{"formula": "hcp Zn", "sg": "P63/mmc", "xc": "r2SCAN", "density of states within about 0.2 eV of the Fermi level [states/eV per atom]": 0.233, "mean Fermi velocity [10⁵ m/s]": 11.97}
{"formula": "VSe2", "case": "nanosheet, +1% biaxial strain in its plane", "xc": "rSCAN", "electron affinity [eV]": 5.43}
{"formula": "MgZn4O5", "sg": "#160", "case": "at 5 GPa", "xc": "PBE", "electron effective mass [electron masses]": 0.17}
{"formula": "TaSbO5", "sg": "#107", "xc": "PET-OMAD-S+D3(BJ) (machine-learned potential)", "volume [Å³ per atom]": 18.3}
{"formula": "PtPdTe4", "sg": "#14", "case": "+2.4% uniaxial strain along [001]", "xc": "r2SCAN", "volume [Å³ per atom]": 24.8}
{"formula": "VIr2NbO8", "sg": "#6", "xc": "PET-OMat-S (machine-learned potential)", "lowest optical phonon at the zone centre (negative if imaginary) [cm⁻¹]": -84.49}
{"formula": "SnGeS2", "case": "sheet, on the lattice of SnGeSe2", "xc": "PBE0@PBE", "remark": "doubtful", "electron affinity [eV]": 2.73}
{"formula": "MgZn5O6", "sg": "#8", "case": "+1.2% uniaxial strain along [100]", "xc": "LDA", "theoretical band gap [eV]": 0.98}
{"formula": "hexagonal CdSe", "xc": "PBEsol", "elastic Debye temperature [K]": 178.8, "experiment": "Debye temperature = 181 K"}
{"formula": "Pd4Cu5Sn3", "sg": "#156", "xc": "r2SCAN", "remark": "doubtful: it includes the strain energy of another functional's geometry", "formation energy [eV per atom]": -0.22}
{"formula": "CaMn2As2", "sg": "#164", "case": "-1% biaxial strain in the (0001) plane", "xc": "PBE", "largest spin moment on one atom [μB]": 3.573, "energy relative to the unstrained cell [meV/atom]": 1.711, "mean in-plane stress, positive in tension [GPa]": -1.123}
{"formula": "SiO2", "sg": "C2/c", "case": "-1.6% uniaxial strain along [001]", "xc": "non-SCC DFTB (tight binding)", "energy relative to the unstrained cell [meV/atom]": 0.419, "uniaxial stress, positive in tension [GPa]": -0.595}
{"formula": "Na3BiSe3", "sg": "#198", "case": "at 2 GPa", "xc": "PBE+D3(BJ)", "theoretical band gap [eV]": 1.74}
{"formula": "NiSiBr6", "sg": "P4/mmm", "xc": "rev-vdW-DF2", "remark": "doubtful", "spin polarisation near the Fermi level [%]": -14.52, "largest spin moment on one atom [μB]": 0.255}
{"formula": "HfSnS2Se2", "sg": "#156", "case": "-3% biaxial strain in the (0001) plane", "xc": "r2SCAN+rVV10", "volume [Å³ per atom]": 23.2}
{"formula": "sinoite (Si2N2O)", "case": "+1% uniaxial strain along [001]", "xc": "PBEsol", "volume [Å³ per atom]": 12.1, "experiment": "unstrained Si2N2O (Cmc21): volume = 11.70 Å³/atom (diffraction)"}
{"formula": "SnSiO4", "sg": "Cmmm", "case": "+2.25% shear strain between [001] and [010]", "xc": "HSE06@PBE", "theoretical smallest direct gap [eV]": 4.174}
{"formula": "TiNbS4", "sg": "Cmmm", "xc": "optB88-vdW", "density of states at the Fermi level [states/eV per atom]": 0.505}
{"formula": "SrPb3", "sg": "#221", "xc": "MS2", "remark": "doubtful", "density of states within about 0.2 eV of the Fermi level [states/eV per atom]": 0.473, "mean Fermi velocity [10⁵ m/s]": 4.751}
{"formula": "fluorite-type SrF2", "xc": "GW (G0W0@PBE)", "theoretical band gap [eV]": 9.99}
{"formula": "InI", "case": "nanosheet, +1% uniaxial strain in its plane, at right angles to a shortest lattice vector, other dimensions held", "xc": "PBE", "electron affinity [eV]": 2.79}
{"formula": "Nb3AsP2", "sg": "#5", "case": "+1.6% biaxial strain in the (100) plane", "xc": "PET-OMAD-S (machine-learned potential)", "volume [Å³ per atom]": 16.4}
{"formula": "HfZrCN", "sg": "#187", "case": "-3% biaxial strain in the (0001) plane", "xc": "MACE-MPA-0 (machine-learned potential)", "volume [Å³ per atom]": 12.0}
{"formula": "W2IrAg", "sg": "#25", "case": "at 3 GPa", "xc": "PBE", "density of states within about 0.2 eV of the Fermi level [states/eV per atom]": 0.665, "mean Fermi velocity [10⁵ m/s]": 3.875}